Simulation summary

[DFT-r2SCAN] LiCuHfBr6 (R3): average volume per atom = 28.2 Å³ per atom
[vdW-DF2] silver indium ditelluride (AgInTe2) (I-42m), (110) biaxial strain, ε = -1%: average volume per atom = 39.2 Å³ per atom [experiment: unstrained AgInTe2 (I-42d): volume 33.02 Å³/atom (diffraction)]
[DFT-HSE06] Ba2SnO4 (Pbam): average volume per atom = 16.7 Å³ per atom [experiment: Ba2SnO4 (I4/mmm): volume 16.17 Å³/atom (diffraction)]
[r²SCAN+SOC] Al4Ti2Hf (I4/mmm): average volume per atom = 16.9 Å³ per atom
[SCAN+rVV10] HgBeS2 (Pmc21): average volume per atom = 19.1 Å³ per atom
[HISS] VW2C2N (Amm2): average volume per atom = 9.6 Å³ per atom
[PET-OMAD-S (machine-learned potential)] rubidium tellurite (Rb2TeO3) (P321), (0001) biaxial strain, ε = -0.75%: average volume per atom = 22.8 Å³ per atom [experiment: unstrained Rb2TeO3 (C2/m): volume 22.73 Å³/atom (diffraction)]
[SevenNet-l3i5 (machine-learned potential)] Sn2Rh2CaSr (Imma): average volume per atom = 26.5 Å³ per atom
[rev-vdW-DF2] TiZrTe4Br4 (C2): average volume per atom = 30.4 Å³ per atom
[r²SCAN-L] AlGaB2N4 (Pm): average volume per atom = 8.3 Å³ per atom
[r²SCAN+D3(BJ)-ATM] K3ScNb2O8 (P-3m1): average volume per atom = 16.1 Å³ per atom
[DFT-r2SCAN] Al9Cu2Sr (P6/mmm): average volume per atom = 18.1 Å³ per atom
[DFT-PBEsol] AlAuPd2 (P4/mmm): average volume per atom = 14.8 Å³ per atom
[MACE-MPA-0 (machine-learned potential)] Cu3ScMg2 (P4/mmm): average volume per atom = 16.2 Å³ per atom
[GFN1-xTB (tight binding)] NaCl-type gallium(III) nitride, (110) biaxial strain, ε = +4.5%: average volume per atom = 11.7 Å³ per atom [experiment: unstrained GaN (P63mc): volume 11.52 Å³/atom (diffraction)]
[PET-MAD-S 1.6 (machine-learned potential)] Zn2AuMg3 (P4/mmm): average volume per atom = 17.3 Å³ per atom